We ran r2SCAN meta-GGA on YCo3 [Cmcm] and found that its net magnetization is 1.08 μB/atom. Experiment gives YCo3 (R-3m) a net moment of 0.45 μB/atom (by vibrating-sample magnetometry, on a powder).

When Li4Ir3SnC [R3] is calculated with r2SCAN meta-GGA, the net magnetization is 0.00 μB/atom.

When Cu4Mn3O8 [R-3m] is calculated with DFT (PBE), the net magnetization is 0.00 μB/atom.

We ran r2SCAN meta-GGA on L21 ScPt2In and found that its net magnetization is 0.00 μB/atom.

We ran r2SCAN meta-GGA on ThIr2Ge2 [I4/mmm] and found that its net magnetization is 0.00 μB/atom.

We ran DFT (PBE) on CaFeSi [P4/nmm] and found that its net magnetization is 0.00 μB/atom.

When Rb2NaAs7 [R3] is calculated with HSEsol, the net magnetization is 0.00 μB/atom.

We ran r2SCAN meta-GGA on CoPd2 [Immm] and found that its net magnetization is 0.91 μB/atom.

We ran r2SCAN meta-GGA on EuSO4 [P21/c] (remark: the magnetic order is undecided) and found that its net magnetization is 1.17 μB/atom.

When MnPdF5 [C2/c] is calculated with r2SCAN+U, the net magnetization is 0.00 μB/atom.

We ran r2SCAN meta-GGA on EuPO4 [I41/amd] (remark: the magnetic order is undecided) and found that its net magnetization is 1.00 μB/atom.

When Ra3Fe4CrO12 [C2] is calculated with PBE+U, the net magnetization is 0.00 μB/atom.

We ran r2SCANh on RaTiO3 [Amm2] and found that its net magnetization is 0.00 μB/atom.

We ran DFT (PBE) on BaZrF6 [Cmcm] and found that its net magnetization is 0.00 μB/atom.

When TlMnHI2 [P4/mmm] is calculated with r2SCAN+U+rVV10, the net magnetization is 0.00 μB/atom.

We ran HSEsol on Cs2Te5 [Cmcm] and found that its net magnetization is 0.00 μB/atom.